Computed values

Calculations on CdLiRbSe2 (No. 119) with LDA yield a bulk modulus of 28 GPa.

With r²SCAN, we obtain for Pt3Nb (No. 11) (ε_biax = -3.6% in the (010) plane) a lattice constant a of 4.721 Å, a lattice constant b of 5.796 Å, a lattice constant c of 9.011 Å, a density of 18.59 g/cm³, a mean distance to the nearest neighbour of 2.693 Å and a shortest distance from Pt to its first shell of neighbours of 2.660 Å. Measurements on Pt3Nb (P21/m) find b = 5.537 Å (on the paper's own axes).

With HSE06, we obtain for CuMoHf6 (No. 47) (at the lattice parameters of Ti6MoCu) a density of states within about 0.2 eV of the Fermi level of 0.620 states/eV per atom.

Calculations on W5Ti7 (No. 65) with EAM (force field) (remark: without LO-TO splitting) yield a highest zone-center phonon of 310 cm⁻¹.

Calculations on NiMnCo2Ru4 (No. 38) with r²SCAN (remark: doubtful) yield a volume of 12.4 Å³ per atom.

Calculations on Sr2N2S (No. 15) with r²SCAN yield a density of 3.814 g/cm³, a mean distance to the nearest neighbour of 2.079 Å, a lattice constant a of 14.22 Å, a lattice constant b of 4.151 Å, a lattice constant c of 7.128 Å and a β of the conventional cell of 103.1 °.

With WC, we obtain for CrSO4 (No. 15) (remark: doubtful: it includes the strain energy of another functional's geometry) a formation energy of -1.40 eV per atom.

With PET-MAD-S 1.6 (machine-learned potential), we obtain for Mg2SnCdTe4 (No. 82) an elastic constant C44 of 1.73 GPa, a Poisson's ratio (Hill average) of 0.446, a longitudinal speed of sound in a polycrystal of 2.963 km/s, a transverse speed of sound in a polycrystal of 0.923 km/s and an elastic Debye temperature of 94.00 K.

With BEEF-vdW, we obtain for VTiHfSe6 (No. 8) (-1.5% uniaxial strain parallel to [010]) a volume of 24.5 Å³ per atom.

Calculations on ZnFe2Ti (No. 123) with SevenNet-0 (machine-learned potential) (remark: doubtful: it relaxed to a cell whose proportions differ from the given one's by over 8%; without LO-TO splitting) yield a highest zone-center phonon of 315 cm⁻¹.

With r²SCAN, we obtain for Cu5Pd4 (No. 12) (at the lattice parameters of Pd4Ag5) a density of states within about 0.2 eV of the Fermi level of 0.373 states/eV per atom.

With HSE06, we obtain for CdIr7 (No. 225) (at the lattice parameters of Ir7Ga) a bulk modulus of 398 GPa.

Calculations on V2MoO8 (Cmm2) with PBEsol yield an electron effective mass of 0.88 electron masses.

Calculations on RuFeLaBaO6 (No. 82) with r²SCAN yield a density of 6.988 g/cm³, a mean distance to the nearest neighbour of 2.119 Å, a lattice constant a of 5.598 Å, a lattice constant c of 8.025 Å and a mean distance from the Fe site to its 6 nearest neighbours of 2.020 Å.

Calculations on PdTe2 (P-3m1) (+1.5% biaxial strain in the (10-10) plane) with PBEsol yield a volume of 24.4 Å³ per atom. As measured, unstrained PdTe2 (P-3m1) has a volume of 23.90 Å³/atom (113 K, diffraction).

With rSCAN, we obtain for AlMn (No. 221) a density of states within about 0.2 eV of the Fermi level of 0.523 states/eV per atom, a mean Fermi velocity of 5.550 10⁵ m/s, a spin polarisation near the Fermi level of -37.39 % and a largest spin moment on one atom of 3.181 μB. In the lab, AlMn (τ, P4/mmm) shows an ordered moment of 1.94 μB (for Mn).

Calculations on IrAg2Br6 (No. 148) with r2SCAN+D3(BJ) yield a volume of 26.1 Å³ per atom.

With PBEsol, we obtain for GaV4C2As (No. 187) (remark: without LO-TO splitting) a highest zone-center phonon of 693 cm⁻¹.

With PBEsol, we obtain for Co4Nb4SiGe3 (No. 215) (remark: doubtful) a hole mass (harmonic mean over directions) of 0.561 m_e.

Calculations on SnPbS2 (No. 38) (ε_biax = +2% in the (001) plane) with HSE06 (remark: doubtful: the k-points may have missed a band edge, or a crossing of bands) yield a calculated band gap of 1.39 eV. As measured, unstrained SnPbS2 (Pnma) has an optical gap of 1.05 eV.

Calculations on Zn6TiY5 (No. 71) with r²SCAN yield a density of 5.786 g/cm³, a mean distance to the nearest neighbour of 2.881 Å, a lattice constant a of 4.938 Å, a lattice constant b of 6.921 Å, a lattice constant c of 14.86 Å and a mean distance from the Ti site to its 8 nearest neighbours of 2.802 Å.

With HSE06, we obtain for Al2Ga3InAs2Sb4 (No. 1) a volume of 27.9 Å³ per atom.

Calculations on Ta2AlYO8 (No. 3) with MACE-MPA-0 (machine-learned potential) (remark: without LO-TO splitting) yield a highest zone-center phonon of 794 cm⁻¹.

Calculations on CoCuSe2 (No. 115) (at the lattice parameters of MnCoSe2) with rVV10 yield a density of states within about 0.2 eV of the Fermi level of 1.115 states/eV per atom, a mean Fermi velocity of 2.391 10⁵ m/s, a spin polarisation near the Fermi level of -36.20 %, a shear modulus (Hill average) of 13.06 GPa, a Young's modulus (Hill average) of 33.45 GPa and an elastic constant C11 of 58.13 GPa.